According to DFT (PBEsol), Cu4TiTe4 (copper titanium telluride) in I-42m (+1.5% strain applied along the [110] axis) has a volume of 23 A^3/atom.
At the DFT (PBEsol) level, Zn2SnPbSb4 (zinc tin lead antimonide) in I-4 (at 6 GPa) shows a density of states N(E) averaged over approximately EF ± 0.2 eV of 0.079 states/eV per atom.
At the hybrid DFT (HSE06) level, CaAg4P2 (calcium silver phosphide) in Cmmm ((001) plane strained biaxially by -0.8%) shows a lowest q = 0 optical phonon frequency ν_opt (minus sign if imaginary) of 70.27 cm⁻¹.
At the HISS level, In2BNP2 in Cm (-0.75% strain applied along the [001] axis) shows a volume of 17 A^3/atom.
According to hybrid DFT (HSE06), CdTl2Cl2 (cadmium thallium chloride) in I4/mmm has a computed Eg (direct) of 2.465 eV.
According to DFT (PBEsol), half-Heusler TaIrGe ((110) plane strained biaxially by +2%) has a total (electronic + ionic) dielectric constant of 27.
At the vdW-DF2 level, Hf3TiC2Ge2 in P3m1 shows a volume of 16 A^3/atom.
At the hybrid DFT (HSE06) level, MgZn4O5 (magnesium zinc oxide) in I4/mmm shows a unit-cell edge length a of 3.014 Å, a unit cell dimension c of 21.30 Å, a D_calc of 6.279 g/cc and an average nearest-neighbor distance ⟨dNN⟩ of 2.122 Å.
According to DFT (r2SCAN), SrSc2In3 intermetallic in P4/mmm has a c-axis resistivity–mean free path product of 43.05 10⁻¹⁶ Ω m².
According to DFT (r2SCAN), CdZnSeTe in Pmm2 (+1% biaxial strain in the (001) plane) has a strain energy per atom of 0.825 meV per atom and a mean biaxial stress (tension positive) of 0.507 GPa.
At the PBEsol+SOC level, CdSn intermetallic in Pm-3m shows a density of states N(E) averaged over approximately EF ± 0.2 eV of 0.487 states/eV per atom and a mean Fermi speed of 11.79 10⁵ m/s.
According to PET-OMAD-S (machine-learned potential), Ca2Ge2PAs3 in C2 has a volume of 24 A^3/atom.
According to hybrid DFT (HSE06), RbGeP in R3m has a computed Eg (direct) of 1.370 eV.
At the MGGAC level, Ga3AlP2Sb2 in Cmm2 (remark: doubtful) shows a CBM effective mass of 0.19 m_0.
At the r2SCAN-L level, MoB2 (molybdenum boride) in P63/mmc (at the lattice parameters of CrB2) shows a density of states N(E) averaged over approximately EF ± 0.4 eV of 0.212 states/eV per atom.
Measurements on Ba2IrO4 (I4/mmm) find a band gap of 0.11 eV (film, 295 K, optical absorption edge). According to DFT (r2SCAN), Ba2IrO4 (barium iridium oxide) in I4/mmm (shear strain of +2.4% between the [100] and [001] directions) has a computed energy gap of 0.0 eV.